Calculated properties

When Zn3CuZr3 (Imm2, No. 44) is calculated with r2SCAN meta-GGA, the V/N is 18 Å³/atom. We ran r2SCAN meta-GGA on GaCu4Y2Ge3 (P-4m2, No. 115) and found that its V/N is 17 Å³/atom. We ran r2SCAN meta-GGA on SbO2F (C2/c, No. 15) and found that its V/N is 13 Å³/atom. We ran r2SCAN meta-GGA on LaSrLiF6 (P3, No. 143) and found that its V/N is 13 Å³/atom. We ran r2SCAN meta-GGA on GaHfMg (P63/mmc, No. 194) and found that its V/N is 19 Å³/atom. When Zn11NiZr (C2/m, No. 12) is calculated with r2SCAN meta-GGA, the V/N is 14 Å³/atom. When ordered SnTe0.5S0.5 (Pmc21, No. 26) is calculated with r²SCAN+rVV10, the V/N is 29 Å³/atom. We ran r2SCAN meta-GGA on Pd4Cu2Zn3 (P-3m1) and found that its V/N is 14 Å³/atom. When Sc2O3 (R-3) is calculated with r2SCAN meta-GGA, the V/N is 12 Å³/atom. Experiment gives Sc2O3 (Ia-3) a volume of 11.80 Å³/atom (diffraction). We ran r2SCAN meta-GGA on Ni6FeGe (P4/mmm, No. 123) and found that its V/N is 11 Å³/atom. When TiLi2Rb2S4 (P42/mcm, No. 132) is calculated with r²SCAN+rVV10, the V/N is 25 Å³/atom. We ran r2SCAN meta-GGA on AuNiMn (Imm2, No. 44) and found that its V/N is 14 Å³/atom. When Ba3Ga2Bi4 (C2/c) is calculated with r²SCAN+rVV10, the V/N is 38 Å³/atom. We ran r2SCAN meta-GGA on CoMo3Zr2 (R-3m, No. 166) and found that its V/N is 17 Å³/atom. We ran r2SCAN meta-GGA on NdPr4N5 (I4, No. 79) and found that its V/N is 18 Å³/atom. We ran r2SCAN meta-GGA on Os4TaTi5 (P4/mmm, No. 123) and found that its V/N is 15 Å³/atom.